DFT results

r2SCAN+rVV10 run on Hf2In2CCl2 in R-3m finished: V/N = 22 Å3/atom
Boltzmann equation in PET-MAD, on a structure that the potential relaxed and DFT didn't run on CuGa3P2S2 in Pmn21, temperature: 300 finished: fractional contribution of the wave-like channel to κph at T = 300 K from the BTE using a machine-learning potential (MLP) = 1 %, four-phonon scattering fraction for heat-carrying phonons at 300 K (BTE, MLIP) = 9 %, phonon MFP at 50% of cumulative κL at 300 K from the Boltzmann transport equation with an MLIP = 272.7 nm
r2SCAN+rVV10 run on Al2As4Ca3 in Pnnm finished: electron effective mass for density of states calculations = 0.65 mₑ, electron effective mass in the lightest direction = 0.13 mₑ, m*e along the heaviest axis = 1.68 mₑ, energy separation to the next conduction band at the CBM = 0.31 eV, valence-band DOS effective mass = 0.90 mₑ, effective hole mass mh* along the direction of smallest mass = 0.34 mₑ
r2SCAN run on Be3O4Sr in P-62c finished: formation energy per atom = -3.0 eV atom⁻¹
r2SCAN run on TbRu2Sb in Fm-3m finished: mass density = 11.38 g cm⁻³, formation energy ΔEcp relative to the most competing phases = 238 meV atom⁻¹
r2SCAN run on chalcopyrite-type N2NaP finished: V/N = 11 Å3/atom; vs experiment: volume = 10.78 Å³/atom (diffraction)
r2SCAN with the coupling to phonons run on Cu2NiPtSr4 in P-6m2 finished: electronic heat capacity coefficient γel (r2SCAN functional) = 16.17 mJ/(mol K²)
r2SCAN+rVV10 run on hexagonal trisodium antimonide finished: net spin moment = 0.0 μB per atom
crystal optics for second-harmonic generation (r2SCAN's bands, shifted to HSE06's gap) run on CaO6PbTi2 in Pmm2, wavelength: 1064 finished: walk-off angle along the optimal phase-matching direction at 1064 nm = 0.4 deg, birefringence at 1064 nm = 0.071, shortest phase-matched second-harmonic wavelength = 478 nm
r2SCAN run on AsCaPt in I41md finished: V/N = 21 Å3/atom
r2SCAN+rVV10 run on anti-Ruddlesden-Popper Ba4Bi2O finished: mass density = 6.33 g cm⁻³, formation energy ΔEcp relative to the most competing phases = -60 meV atom⁻¹, cohesive energy = 4.13 eV atom⁻¹
r2SCAN+rVV10 run on CsO3S2 in C2 finished: mass density = 3.11 g cm⁻³, formation energy ΔEcp relative to the most competing phases = 53 meV atom⁻¹, cohesive energy = 4.07 eV atom⁻¹
HSE06+D3 run on HSbSi in Cmc21 finished: calculated smallest direct band-gap energy Eg,dir = 2.04 eV, mass density = 4.37 g cm⁻³, formation energy ΔEcp relative to the most competing phases = 129 meV atom⁻¹
r2SCAN+rVV10 run on Ba2CuPSi2 in P3m1 finished: net spin moment = 0.0 μB per atom
HSE06 run on LiN3Zr2 in C2/m finished: calculated smallest direct band-gap energy Eg,dir = 1.73 eV
r2SCAN+rVV10 run on CsCaI3 in Pm-3m finished: pressure derivative of the average refractive index (dn/dP) = 31.75 10⁻³ per GPa, max. stress optical coefficient (SOC) = 5.1 per TPa, largest longitudinal-mode acousto-optic figure of merit = 19.93 10⁻¹⁵ s³/kg, highest value of the Brillouin figure n⁷p²/(ρv) = 248.7 10⁻⁹ m² s/kg